{"compound": "Si", "space_group": "Pm-3m", "observed": "Si (Fd-3m): volume = 20.02 Å³/atom (298 K, diffraction)", "method": "r2SCAN+D4", "atomic volume [A^3/atom]": 15.9}
{"compound": "MoO2", "space_group": "Fm-3m", "observed": "MoO2 (P21/c): volume = 10.96 Å³/atom (diffraction)", "method": "DFT (PBEsol)", "remark": "doubtful", "atomic volume [A^3/atom]": 9.8}
{"compound": "Al2Ru", "space_group": "Fm-3m, #225", "method": "MACE-MPA-0 (machine-learned potential)", "bulk modulus K [GPa]": 124}
{"compound": "SnSb2Te4", "system": "2D form, under an in-plane biaxial strain of -0.8%", "method": "DFT (PBE)", "average nearest-neighbor distance [Å]": 3.070, "distance between the outermost atomic planes [Å]": 11.22, "shortest Te–neighbor distance in the first coordination shell [Å]": 3.006, "longest Te bond length in the first coordination shell [Å]": 3.201}
{"compound": "NbMoGe2Si2", "space_group": "F222, #22", "system": "under uniaxial strain of -2.25% in the [100] direction", "method": "DFT-LDA", "calculated bandgap energy [eV]": 0.00}
{"compound": "LiCuVO4", "space_group": "Imma, #74", "system": "-3% biaxial strain parallel to (010)", "observed": "unstrained LiCuVO4 (Imma): saturation moment per atom = 0.1643 μB (single crystal, in a saturating field, along c, 1.3 K, pulsed-field magnetisation)", "method": "DFT-LDA", "remark": "doubtful: the cell isn't fully relaxed", "magnetic moment [μ_B/atom]": 0.00}
{"compound": "PdAuSn8", "space_group": "C222, #21", "system": "+2% biaxial strain parallel to (001)", "method": "r2SCAN meta-GGA", "remark": "doubtful", "energy difference ΔE with respect to the unstrained lattice [meV atom⁻¹]": 5.530}
{"compound": "Cr3Mn3Zn2C2", "space_group": "P4mm, #99", "method": "MACE-MPA-0 (machine-learned potential)", "atomic volume [A^3/atom]": 11.6}